Task: estimate the MACE-MPA-0 (machine-learned potential) result for TaNi3Cu3Ga (Pmmm) (remark: without LO-TO splitting).
Answer: highest-frequency Γ mode without LO–TO splitting 226 1/cm

Task: estimate the MACE-MPA-0 (machine-learned potential) result for PtNi3Al4 (Pm) (remark: without LO-TO splitting).
Answer: highest-frequency Γ mode without LO–TO splitting 363 1/cm

Q: What does GGA-PBEsol give for InAl2Sb3 (P3m1) (+0.5% uniaxial strain along [0001]) (remark: without LO-TO splitting)?
A: The highest-frequency Γ mode without LO–TO splitting is 315 1/cm.

Q: What does GGA-PBEsol give for InAlPAs (P3m1) (remark: without LO-TO splitting)?
A: The highest-frequency Γ mode without LO–TO splitting is 378 1/cm.

Task: estimate the r²SCAN result for Hf2SnSiO8 (I-4m2) (+4.5% (100) biaxial strain) (remark: without LO-TO splitting).
Answer: highest-frequency Γ mode without LO–TO splitting 878 1/cm

Task: estimate the MACE-MPA-0 (machine-learned potential) result for ScPb2SbO6 (P4/mmm) (remark: without LO-TO splitting).
Answer: highest-frequency Γ mode without LO–TO splitting 735 1/cm

Q: What does LDA give for delta-niobium(III) nitride (remark: without LO-TO splitting)?
A: The highest-frequency Γ mode without LO–TO splitting is 422 1/cm.

Task: estimate the MACE-MPA-0 (machine-learned potential) result for Ga3Al2N3As2 (R3m) (remark: without LO-TO splitting).
Answer: highest-frequency Γ mode without LO–TO splitting 627 1/cm

Q: What does SevenNet-l3i5 (machine-learned potential) give for Pb2SnTi3O9 (P4/mmm) (remark: without LO-TO splitting)?
A: The highest-frequency Γ mode without LO–TO splitting is 685 1/cm.

Task: estimate the PET-OMat-S (machine-learned potential) result for ordered HgSe0.5Te0.5 (P-4m2) (remark: without LO-TO splitting).
Answer: highest-frequency Γ mode without LO–TO splitting 134 1/cm

Task: estimate the SevenNet-0 (machine-learned potential) result for HfAlC2 (R-3m) (remark: without LO-TO splitting).
Answer: highest-frequency Γ mode without LO–TO splitting 802 1/cm

Q: What does GGA-PBEsol give for zirconium oxide (P42/nmc) (-2.4% (001) biaxial strain) (remark: without LO-TO splitting)?
A: The highest-frequency Γ mode without LO–TO splitting is 687 1/cm.
Measurements on unstrained ZrO2 (tetragonal, P42/nmc) find a highest zone-centre phonon of 648 cm⁻¹ (powder, Raman spectroscopy).

Q: What does SevenNet-0 (machine-learned potential) give for FeSi-type ruthenium monosilicide (remark: without LO-TO splitting)?
A: The highest-frequency Γ mode without LO–TO splitting is 304 1/cm.

Q: What does MACE-MPA-0+D3(BJ) (machine-learned potential) give for ordered AlAs0.5Sb0.5 (R3m) (+0.8% (10-10) biaxial strain) (remark: without LO-TO splitting)?
A: The highest-frequency Γ mode without LO–TO splitting is 344 1/cm.

Q: What does GGA-PBEsol give for CuPt-ordered In0.5Ga0.5Sb (R3m) (-1.5% (0001) biaxial strain) (remark: without LO-TO splitting)?
A: The highest-frequency Γ mode without LO–TO splitting is 208 1/cm.

Q: What does r²SCAN give for BiAl3O6 (R3) (remark: without LO-TO splitting)?
A: The highest-frequency Γ mode without LO–TO splitting is 755 1/cm.

Q: What does LDA give for rock-salt SrTe (Fm-3m) (+0.8% biaxial strain in the (001) plane) (remark: without LO-TO splitting)?
A: The highest-frequency Γ mode without LO–TO splitting is 128 1/cm.

Task: estimate the MACE-MPA-0 (machine-learned potential) result for yttrium orthotantalate (P-4m2) (remark: without LO-TO splitting).
Answer: highest-frequency Γ mode without LO–TO splitting 655 1/cm
Measurements on YTaO4 (M fergusonite (monoclinic)) find a highest zone-centre phonon of 825 cm⁻¹ (Raman-active modes only, Raman spectroscopy).

Q: What does SevenNet-l3i5 (machine-learned potential) give for Pt2Pd2GeSn (Pmmm) (remark: without LO-TO splitting)?
A: The highest-frequency Γ mode without LO–TO splitting is 211 1/cm.

Task: estimate the PET-OMat-S (machine-learned potential) result for KLaO2 (R-3m) (remark: without LO-TO splitting).
Answer: highest-frequency Γ mode without LO–TO splitting 404 1/cm

Q: What does GGA-PBEsol give for α-quartz SiO2 (P3221) (remark: without LO-TO splitting)?
A: The highest-frequency Γ mode without LO–TO splitting is 1140 1/cm.
In the lab, it shows a highest zone-centre phonon of 1157 cm⁻¹ (1.5 K, infrared reflectivity fit).

Q: What does SevenNet-0 (machine-learned potential) give for Li2HgSiTe4 (I-42m) (remark: without LO-TO splitting)?
A: The highest-frequency Γ mode without LO–TO splitting is 332 1/cm.

Task: estimate the GGA-PBEsol result for Al2PAs (R3m) (+3% uniaxial strain along [0001], other dimensions held) (remark: without LO-TO splitting).
Answer: highest-frequency Γ mode without LO–TO splitting 399 1/cm

Task: estimate the r²SCAN+D3(BJ) result for bismuth tellurium chloride (P63mc) (-0.75% uniaxial strain parallel to [0001]) (remark: without LO-TO splitting).
Answer: highest-frequency Γ mode without LO–TO splitting 196 1/cm